DFT results

pyrite-type manganese diselenide in Pa$\bar{3}$, no. 205 / r2SCAN / shear modulus G 32.4 GPa / E-modulus 81.6 GPa / lateral contraction ratio ν 0.26 / ρ$_{calc}$ 5.38 g/cm^3 / bulk modulus of elasticity 56.3 GPa / universal anisotropy index A^U 0.00; vs experiment: bulk modulus = 56.1 GPa (powder, synchrotron X-ray diffraction in a diamond-anvil cell)
SrLaNiO$_4$ in I4mm, no. 107 / r2SCAN+U / shear modulus G 77.2 GPa / E-modulus 197 GPa / lateral contraction ratio ν 0.28 / ρ$_{calc}$ 6.37 g/cm^3 / bulk modulus of elasticity 146 GPa / universal anisotropy index A^U 0.11
Y$_3$Ir$_2$CuAl$_3$ in P$\bar{6}$2m, no. 189 / r2SCAN / shear modulus G 47.3 GPa / E-modulus 125 GPa / lateral contraction ratio ν 0.32 / ρ$_{calc}$ 7.79 g/cm^3 / bulk modulus of elasticity 115 GPa / universal anisotropy index A^U 0.41
Mg$_3$TiIr$_4$ in P4/mmm, no. 123 / r2SCAN / shear modulus G 94.6 GPa / E-modulus 242 GPa / lateral contraction ratio ν 0.28 / ρ$_{calc}$ 12.6 g/cm^3 / bulk modulus of elasticity 181 GPa / universal anisotropy index A^U 0.15
Ta$_3$Mo$_2$B$_6$ in Cmmm, no. 65 / r2SCAN / shear modulus G 207 GPa / E-modulus 509 GPa / lateral contraction ratio ν 0.23 / ρ$_{calc}$ 11.7 g/cm^3 / bulk modulus of elasticity 314 GPa / universal anisotropy index A^U 0.18
Rh$_4$Pt$_5$ in I4/mmm, no. 139 / r2SCAN / shear modulus G 102 GPa / E-modulus 268 GPa / lateral contraction ratio ν 0.32 / ρ$_{calc}$ 17.4 g/cm^3 / bulk modulus of elasticity 244 GPa / universal anisotropy index A^U 0.37
FeNbTe2 in P21/c / r2SCAN+rVV10 / shear modulus G 16.1 GPa / E-modulus 41.9 GPa / lateral contraction ratio ν 0.31 / ρ$_{calc}$ 7.05 g/cm^3 / bulk modulus of elasticity 31.4 GPa / universal anisotropy index A^U 26
Sc$_3$IrZn in Cmcm, no. 63 / r2SCAN / shear modulus G 48.0 GPa / E-modulus 123 GPa / lateral contraction ratio ν 0.28 / ρ$_{calc}$ 6.80 g/cm^3 / bulk modulus of elasticity 92.8 GPa / universal anisotropy index A^U 0.35
NaSrRhH$_6$ in F$\bar{4}$3m, no. 216 / r2SCAN / shear modulus G 25.3 GPa / E-modulus 62.6 GPa / lateral contraction ratio ν 0.24 / ρ$_{calc}$ 3.55 g/cm^3 / bulk modulus of elasticity 39.8 GPa / universal anisotropy index A^U 0.01
Ta3Mn8Al in P3m1 / r2SCAN / shear modulus G 104 GPa / E-modulus 244 GPa / lateral contraction ratio ν 0.18 / ρ$_{calc}$ 10.2 g/cm^3 / bulk modulus of elasticity 125 GPa / universal anisotropy index A^U 0.04
Mg$_{14}$GaSb in Amm2, no. 38 / r2SCAN / shear modulus G 18.8 GPa / E-modulus 49.0 GPa / lateral contraction ratio ν 0.31 / ρ$_{calc}$ 2.48 g/cm^3 / bulk modulus of elasticity 42.0 GPa / universal anisotropy index A^U 0.24
Sr$_4$PdZn$_3$ in Pmm2, no. 25 / r2SCAN / shear modulus G 12.8 GPa / E-modulus 33.3 GPa / lateral contraction ratio ν 0.30 / ρ$_{calc}$ 4.47 g/cm^3 / bulk modulus of elasticity 27.9 GPa / universal anisotropy index A^U 1.0
TlHoTe2 in R-3m / r2SCAN+rVV10 / shear modulus G 22.6 GPa / E-modulus 56.3 GPa / lateral contraction ratio ν 0.25 / ρ$_{calc}$ 7.70 g/cm^3 / bulk modulus of elasticity 36.9 GPa / universal anisotropy index A^U 1.4; vs experiment: density = 7.48 g/cm³ (α-NaFeO2 type, X-ray density)
CoRh$_2$Ga$_3$ in P4/mmm, no. 123 / r2SCAN / shear modulus G 84.6 GPa / E-modulus 222 GPa / lateral contraction ratio ν 0.31 / ρ$_{calc}$ 10.1 g/cm^3 / bulk modulus of elasticity 196 GPa / universal anisotropy index A^U 0.15
Pt$_2$PdSb in P4/mmm, no. 123 / r2SCAN / shear modulus G 18.4 GPa / E-modulus 53.5 GPa / lateral contraction ratio ν 0.45 / ρ$_{calc}$ 15.6 g/cm^3 / bulk modulus of elasticity 191 GPa / universal anisotropy index A^U 5.2
Zr$_3$Co$_2$Ru in P4/mmm, no. 123 / r2SCAN / shear modulus G 73.5 GPa / E-modulus 190 GPa / lateral contraction ratio ν 0.29 / ρ$_{calc}$ 8.11 g/cm^3 / bulk modulus of elasticity 152 GPa / universal anisotropy index A^U 0.14